* gamma-Ge3N4 in Fd-3m: MN15 calculated smallest valence-to-conduction band gap at the same k-point 5.247 eV
* ordered Ge0.75Si0.25O2 in Immm: DFT-HSE06 calculated smallest valence-to-conduction band gap at the same k-point 4.466 eV
* BeZnTe2 in P-4m2, -0.75% uniaxial strain along [001]: DSH calculated smallest valence-to-conduction band gap at the same k-point 2.956 eV
* Bi2Cu2O2SSe in P4mm: DSH calculated smallest valence-to-conduction band gap at the same k-point 1.630 eV; vs experiment: BiCuOS0.5Se0.5 (alloy, P4/nmm): band gap = 0.89 eV (infrared diffuse reflectance)
* BeHgMgS3 in Imm2: DFT (LDA) calculated smallest valence-to-conduction band gap at the same k-point 1.419 eV
* ordered MgS0.5Se0.25Te0.25 in C2/m: DFT-HSE06 calculated smallest valence-to-conduction band gap at the same k-point 1.684 eV
* ordered Mg0.4Hg0.2Zn0.4O in R3m: DFT-HSE06 calculated smallest valence-to-conduction band gap at the same k-point 1.252 eV, hole effective mass mh* harmonically averaged over directions 1.127 m_e
* ordered Ga0.5Al0.5As0.5Sb0.5 in Pmm2, (001) biaxial strain, ε = -0.5%: DFT-HSE06 calculated smallest valence-to-conduction band gap at the same k-point 1.018 eV